DFT (PBEsol) predicts that Al1 Ga2 P3 (No. 119) has a mean atomic volume of 20.2 Å³/atom.
PET-OMat-S (machine-learned potential) gives Mg1 O2 Zn1 (No. 123) (under uniaxial strain of -3% in the [100] direction) a mean atomic volume of 9.8 Å³/atom.
rVV10 gives β-AuMn (remark: not the ground state) a mean atomic volume of 16.8 Å³/atom.
DFT-LDA gives CaTiO3 (Pm-3m) a mean atomic volume of 11.1 Å³/atom. Measurements on CaTiO3 (Pnma) find a volume of 11.17 Å³/atom (diffraction).